First-principles data

Formula, Space group, System, Functional, Remark, Result, measured
AgF, P63/mmc, "neutral Ag vacancy, 36-atom cell", HSE06, -, theoretical widest band gap in the vicinity of the Fermi level 1.632 eV; theoretical HOMO-LUMO gap 0.000 eV, undoped AgF (Fm-3m): band gap = 2.8 eV (4.8 K)
SrGe2As2, -, "neutral Ge vacancy defect (Vac_Ge) in a sheet, simulation box of 35 atoms", HSE06, -, theoretical widest band gap in the vicinity of the Fermi level 0.635 eV, -
trigonal SnZr2S6, P-3m1, -, rVV10, -, theoretical widest band gap in the vicinity of the Fermi level 0.796 eV; theoretical HOMO-LUMO gap 0.796 eV, -
monoclinic YBa2B2O6Cl, P2_1/m, "neutral O vacancy defect (Vac_O) (site 3 of 4), simulation box of 48 atoms", DD-r²SCANH, doubtful, theoretical widest band gap in the vicinity of the Fermi level 4.330 eV, -
rhombohedral InSr2KBr6, R3, "substitutional I on the Br site (I_Br) (site 1 of 2), 1 out of 18", PBEsol, -, theoretical widest band gap in the vicinity of the Fermi level 3.464 eV; theoretical HOMO-LUMO gap 3.464 eV, -
Sc2In3AlN6, P31m, "O substituting for N (next to 3 In and 1 Sc), 16.7% O", HSE06, -, theoretical widest band gap in the vicinity of the Fermi level 1.617 eV; theoretical HOMO-LUMO gap 0.000 eV, -
Ba3NiSb2O9, P-3m1, "Hf substituting for Sb, 1 in 4", HSE06, -, theoretical widest band gap in the vicinity of the Fermi level 1.909 eV; theoretical HOMO-LUMO gap 0.000 eV; M_tot per cell 3 μ_B; maximum local spin moment 1.727 μ_B, -
M-type LuTaO4, C2/c, "Ag substituting for Lu, 25% Ag", DD-r²SCANH+SOC, -, theoretical widest band gap in the vicinity of the Fermi level 3.684 eV; theoretical HOMO-LUMO gap 2.151 eV, -